First-principles data

## cubic BiHfBaNaO6 [F-43m]
HSE06@PBE results
calculated energy gap: 2.8 eV

## rhombohedral ordered MgS0.25Se0.75 [R3m]
GGA-PBEsol results
cell length a: 4.144 Å
cell length c: 40.67 Å
density: 3.016 g/cm³
avg. NN distance rNN: 2.520 Å

## triclinic W2NiLi2O8 [P-1], +2% biaxial strain in the (010) plane, other dimensions held
LDA+U results
max. atomic spin moment ms: 1.743 μ_B
expt.: unstrained W2NiLi2O8 (triclinic, P-1): ordered moment = 1.8 μB (for Ni, 1.5 K, neutron powder diffraction)

## monoclinic Bi2Ni [C2/m], -0.8% biaxial strain in the (001) plane
GGA-PBE results
cell length a: 12.96 Å
lattice parameter b: 4.072 Å
cell length c: 5.594 Å
density: 10.91 g/cm³
avg. NN distance rNN: 2.704 Å
shortest Ni–neighbor distance in the first coordination shell: 2.621 Å

## trigonal AlYScN3 [P3m1]
PET-MAD-S 1.6 (machine-learned potential) results
Hill shear modulus: 120.9 GPa
Young's modulus (Voigt–Reuss–Hill average): 298.9 GPa
C11: 355.3 GPa
C12: 124.3 GPa
C13: 79.08 GPa
C33: 422.2 GPa

## rhombohedral GaInSc2O6 [R3]
revPBE results
calculated energy gap: 3.5 eV

## hexagonal AlCuAg2 [P-6m2], at 4 GPa
GGA-PBEsol results
calculated energy gap: 0.0 eV

## siderite (FeCO3), -2% biaxial strain in the (11-20) plane
GGA-PBEsol results
near-Fermi-level density of states (DOS, window half-width ≈ 0.2 eV): 0.847 states/eV per atom
degree of spin polarisation around EF: -100 %
max. atomic spin moment ms: 3.342 μ_B
ΔE vs. the undeformed cell: 3.997 meV atom⁻¹
direction-averaged in-plane stress σip (positive for tension): -3.573 GPa
expt.: unstrained FeCO3 (calcite type, R-3c): ordered moment = 5 μB (for Fe, neutron diffraction)

## Heusler SnCo2Ti [Fm-3m]
optB88-vdW results
mean Fermi velocity ⟨vF⟩: 2.710 10⁵ m/s
Hill shear modulus: 73.62 GPa
Young's modulus (Voigt–Reuss–Hill average): 193.9 GPa
C11: 248.4 GPa
C12: 140.6 GPa
C44: 90.66 GPa

## LiAgGeS3 [P21]
PET-MAD-S 1.6 (machine-learned potential) results
frequency of the lowest Γ-point optical mode (negative values denote imaginary frequencies): 37.86 1/cm

## MgGeCS [Pmm2]
HSE06+D3(BJ) results
calculated energy gap: 1.2 eV

## trigonal Al2GaAs3 [P3m1]
HSE06@PBE results
calculated minimum direct energy gap: 1.894 eV

## Fe2BiAsO6 [Cmc21]
PBE+U results
max. atomic spin moment ms: 3.740 μ_B

## cubic perovskite CoSrO3 [Pm-3m], -1.6% biaxial strain in the (001) plane
GGA-PBE results
near-Fermi-level density of states (DOS, window half-width ≈ 0.2 eV): 0.673 states/eV per atom
degree of spin polarisation around EF: -74.40 %
max. atomic spin moment ms: 1.830 μ_B
ΔE vs. the undeformed cell: 2.717 meV atom⁻¹
direction-averaged in-plane stress σip (positive for tension): -2.805 GPa
expt.: CoSrO3 (cubic perovskite, Pm-3m): ordered moment = 2.5 μB (single crystal, for Co, high-pressure synthesis)

## monoclinic MnPS3 [C2/m], +0.75% uniaxial strain along [010]
r2SCAN+rVV10 results
total magnetic moment per atom: 0.0 Bohr magnetons per atom

## Sr2FeTaO6 [P4/mmm], +2.25% shear strain between [100] and [001]
GGA-PBEsol results
total magnetic moment per atom: 0.3 Bohr magnetons per atom

## trigonal TiLaO3 [P3m1]
GGA-PBEsol results
near-Fermi-level density of states (DOS, window half-width ≈ 0.2 eV): 0.514 states/eV per atom
degree of spin polarisation around EF: 91.12 %
max. atomic spin moment ms: 0.821 μ_B
expt.: TiLaO3 (Pnma): ordered moment = 0.45 μB (for Ti, 10 K, G-type antiferromagnet, powder neutron diffraction)

## trigonal MoWTaP3 [P3m1]
rSCAN results
remark: doubtful: the k-mesh, or the interpolation on it, may be too coarse
near-Fermi-level density of states (DOS, window half-width ≈ 0.2 eV): 0.430 states/eV per atom

## Li8SnO6 [R-3], +1% biaxial strain in the (10-10) plane
rigid-ion Morse (force field) results
ΔE vs. the undeformed cell: 1.077 meV atom⁻¹
direction-averaged in-plane stress σip (positive for tension): 1.952 GPa

## orthorhombic NiPdCoMn [Pmm2]
GGA-PBE results
average volume per atom: 13 Å³/atom

## cubic Ni4N [P-43m]
LAK results
near-Fermi-level density of states (DOS, window half-width ≈ 0.2 eV): 0.829 states/eV per atom

## In3GaP4 [Cm]
PET-MAD-S 1.6 (machine-learned potential) results
Hill shear modulus: 34.58 GPa
Young's modulus (Voigt–Reuss–Hill average): 88.60 GPa
Poisson's ratio νH in the Hill approximation: 0.281
HV (empirical estimate): 5.221 GPa
longitudinal sound speed in the polycrystalline material: 4.968 km/s
vt (polycrystal): 2.741 km/s

## cubic InLi [Pm-3m]
PBE+SOC results
calculated energy gap: 0.0 eV

## cuprite Cu2O, +0.75% biaxial strain in the (001) plane
GGA-PBEsol results
frequency of the lowest Γ-point optical mode (negative values denote imaginary frequencies): 64.20 1/cm